Task: estimate the HSE06@PBE result for S3 Se1 Zr2 [P3m1, no. 156].
Answer: calculated lowest direct bandgap 2.096 eV

Task: estimate the r²SCAN result for Al4 As1 Sb3 [Cmmm, no. 65].
Answer: V/N 20.9 Å³ per atom

Task: estimate the PET-MAD-S 1.6 (machine-learned potential) result for anti-NiAs-type niobium nitride ([0001] axis strained by +2.4%, remaining dimensions unchanged).
Answer: lowest optical-branch frequency at the BZ center (negative for an imaginary mode) 174.6 cm-1

Q: What does PET-OMat-S (machine-learned potential) give for C1 Ge1 Sn1 Zr1 [P3m1, no. 156]?
A: The C$_{44}$ is 26.38 GPa, the ν$_H$ is 0.328, the v$_L$ (polycrystal) is 4.629 km s⁻¹, the transverse acoustic velocity v$_T$ in polycrystalline form is 2.343 km s⁻¹ and the θ$_D$ from the mean sound velocity is 287.2 K.

Task: estimate the rigid-ion Morse (force field) result for alumina (Al$_2$O$_3$) [R3m, no. 160] (under biaxial strain of +0.75% in the (0001) plane).
Answer: strain energy per atom 1.639 meV/atom and mean in-plane stress (negative in compression) 3.915 GPa

Task: estimate the r²SCAN result for Al1 O3 Y1 [P3m1, no. 156].
Answer: conduction-band effective mass 0.40 mₑ

In the lab, Ba1 Ge3 O9 Sn1 (P-6c2) at ambient pressure shows a = 6.894, c = 10.233 Å (diffraction).
Q: What does GGA-PBEsol give for Ba1 Ge3 O9 Sn1 [P-6c2, no. 188] (4 GPa)?
A: The unit cell dimension a is 6.825 Å, the lattice constant c is 10.24 Å, the volumetric mass density is 4.965 g/cc, the avg. NN distance r$_{NN}$ is 1.828 Å, the d$_{min}$(Ba–first shell) is 2.719 Å and the maximum first-shell Ba–neighbour separation r$_{max}$ is 2.719 Å.

Task: estimate the GGA-PBE result for Ag1 B2 Li1 Si2 [P-3m1, no. 164] (1.5 GPa).
Answer: ΔV/V$_0$ -1.984 %

Q: What does PET-MAD-S 1.6 (machine-learned potential) give for Al1 Ga1 In1 P3 [P3m1, no. 156]?
A: The V/N is 22.1 Å³ per atom.

Q: What does GFN1-xTB (tight binding) give for a sheet of C (-0.5% uniaxial strain in its plane, at right angles to a shortest lattice vector)?
A: The lowest optical-branch frequency at the BZ center (negative for an imaginary mode) is 765.6 cm-1.

Q: What does rSCAN give for Bi4SSeTe4 [C2/m] (at 4 GPa) (remark: doubtful: the gap is so narrow that the bands may be crossed or inverted)?
A: The calculated lowest direct bandgap is 0.130 eV.

Q: What does GGA-PBE give for Ir1 Mo1 O5 [Amm2, no. 38] (under biaxial strain of +4.5% in the (001) plane)?
A: The V/N is 14.2 Å³ per atom.

Q: What does GGA-PBEsol give for Pb3Ti3WO12 [R3]?
A: The lowest optical-branch frequency at the BZ center (negative for an imaginary mode) is 53.31 cm-1.

Q: What does rev-vdW-DF2 give for theophrastite (H$_2$NiO$_2$) (1 GPa)?
A: The lowest optical-branch frequency at the BZ center (negative for an imaginary mode) is 320.5 cm-1.

Task: estimate the GGA-PBE result for Cd1 F6 Pb2 [I4/mmm, no. 139] (remark: without LO-TO splitting).
Answer: highest Γ-point phonon frequency 369 cm-1

Task: estimate the GGA-PBE result for Ge2 Si3 Sn5 [R3m, no. 160].
Answer: V/N 28.8 Å³ per atom